Calculations on YAl<sub>2</sub>N<sub>3</sub> (yttrium aluminum nitride) [P2<sub>1</sub>/m] (cell parameters taken from YSc<sub>2</sub>N<sub>3</sub>) with HSE06 yield a calculated band gap of 3.08 eV.
Calculations on GeSi<sub>4</sub>C<sub>5</sub> [Cm] (external pressure of 8 GPa) with PBE+D3(BJ) yield a calculated band gap of 1.39 eV.
Calculations on Li<sub>2</sub>TaNbO<sub>6</sub> (lithium tantalum niobium oxide) [C2] with HSE06@PBE yield a calculated band gap of 5.79 eV.
With HSE06, we obtain for Ca<sub>2</sub>HgH<sub>6</sub> (calcium mercury hydride) [I4/mmm] a calculated band gap of 0.00 eV.
Calculations on iron trigallide [P4<sub>2</sub>/mnm] ((001) in-plane biaxial strain of +2%) with RPBE yield a calculated band gap of 0.40 eV.
With PBEsol, we obtain for cubic lead(II) zirconate (external pressure of 4 GPa) a calculated band gap of 2.36 eV.
Calculations on La<sub>3</sub>Ti<sub>2</sub>AlO<sub>9</sub> (lanthanum titanium aluminum oxide) [P4/mmm] ((100) in-plane biaxial strain of -1%) with LDA yield a calculated band gap of 0.00 eV.
Calculations on a sheet of WMoSe4 (+1% biaxial strain in its plane) with rSCAN yield a calculated band gap of 1.46 eV.
Calculations on rutile TiO2 [P42/mnm] (+5.4% shear strain between [110] and [001]) with PBEsol yield a calculated band gap of 1.82 eV. In the lab, unstrained TiO2 (rutile, P42/mnm) shows a band gap of 3.03 eV (bulk).
With r2SCAN, we obtain for Co2GeSi [P21] (+3.6% shear strain between [010] and [100]) a calculated band gap of 0.00 eV.
Calculations on SnSi5C4Ge2 [P3m1] with rev-vdW-DF2 yield a calculated band gap of 0.00 eV.
Calculations on the Y-Zn compound YZn<sub>5</sub> [P6/mmm] with optB88-vdW yield a calculated band gap of 0.00 eV.
Calculations on tetragonal CsAuCl<sub>3</sub> perovskite [I4/mmm] with r2SCAN yield a calculated band gap of 0.79 eV.
Calculations on SrCaTi2O6 [P4/mmm] with HSE03 yield a calculated band gap of 3.14 eV.
Calculations on CaCu5-type lanthanum pentanickel ((11-20) in-plane biaxial strain of +3%) with vdW-DF-C09 yield a calculated band gap of 0.00 eV. Experimentally, unstrained LaNi5 (Haucke compound, P6/mmm) has a band gap of 0 eV (a metal, no gap).
Calculations on WHf<sub>2</sub>TiS<sub>5</sub>Se<sub>3</sub> [Pm] with r2SCAN+D3(BJ) yield a calculated band gap of 0.00 eV.
Calculations on Al<sub>4</sub>NP<sub>2</sub>As [R3m] with PBE yield a calculated band gap of 0.00 eV.
With PBE, we obtain for SrSn<sub>2</sub>As<sub>2</sub> (strontium tin arsenide) [R-3m] ((0001) in-plane biaxial strain of +0.8%) a calculated band gap of 0.00 eV.
With LDA, we obtain for Ge3Sb2S3Te3 [Cm] (+0.75% biaxial strain in the (100) plane) a calculated band gap of 0.35 eV.
Calculations on YInN<sub>2</sub> (yttrium indium nitride) [R-3m] with PBE yield a calculated band gap of 1.39 eV.
Calculations on MgZnGe<sub>2</sub>O<sub>6</sub> [R3] (-2.4% [11-20] uniaxial strain, lateral dimensions fixed) with HSE06@PBE yield a calculated band gap of 5.07 eV.
With HSE06, we obtain for beta-silver bismuth diselenide ((10-10) in-plane biaxial strain of +1.6%) a calculated band gap of 0.69 eV. Experiment gives unstrained AgBiSe2 (P-3m1) a band gap of 0.6 eV (at an unstated temperature).
With HSE06@PBE, we obtain for La<sub>2</sub>Y<sub>2</sub>N<sub>3</sub>F<sub>3</sub> [Pm] (under uniaxial strain of +1.6% in the [001] direction) a calculated band gap of 3.02 eV.
Calculations on 14H-carborundum with SCAN yield a calculated band gap of 2.17 eV. As measured, SiC (α (hexagonal), P63mc) has a band gap of 3.0 eV.